Calculated properties

ordered AuCl$_{0.5}$Br$_{0.5}$ (space group P3m1, trigonal) by DFT-PBEsol -> formation enthalpy 0.1 eV/atom
WSiC$_{2}$ (space group P6$_{3}$mc, hexagonal), ε$_{biax}$ = -1.2% in the (10$\bar{1}$0) plane by PET-MAD-S 1.6 (machine-learned potential) -> cell volume per atom 11 Å³ per atom
CdSnO$_{3}$ (space group C2/m, monoclinic), ε$_{biax}$ = -2% in the (001) plane by DFT-r2SCAN -> largest Sn–ligand distance in the first coordination shell 2.111 angstrom, lattice strain perpendicular to the (001) planes 1.109 %
ZrMoCN (space group P3m1, trigonal) by MACE-MPA-0 (machine-learned potential) (remark: without LO-TO splitting) -> highest Γ-point phonon frequency 478 cm⁻¹
Al4SbAs3 (space group P-43m) by PW91 -> lowest optical phonon frequency at Γ (imaginary shown as negative) 83.09 cm⁻¹
Ag$_{3}$NiAl$_{4}$ (space group R3, rhombohedral) by EAM (force field) (remark: without LO-TO splitting) -> highest Γ-point phonon frequency 288 cm⁻¹
hexagonal InN by DFT-PBE (remark: doubtful) -> elastic stiffness constant C$_{44}$ 46.52 GPa, Poisson's ratio (Hill) 0.314, Vickers hardness (empirical model) 7.947 GPa, longitudinal wave velocity of the polycrystalline aggregate 5.385 km/s, v$_{t}$ (polycrystal) 2.803 km/s, Debye temperature from elastic constants 370.8 K; vs measured: Vickers hardness = 11.2 GPa, Debye temperature = 660 K (298 K); InN (P63mc): C44 = 55 GPa (film, grazing-incidence inelastic x-ray scattering)
2H-SiC, ε$_{biax}$ = +2% in the (0001) plane by EDIP (force field) -> cell volume per atom 11 Å³ per atom; vs measured: unstrained SiC (P63mc): volume = 10.34 Å³/atom (diffraction)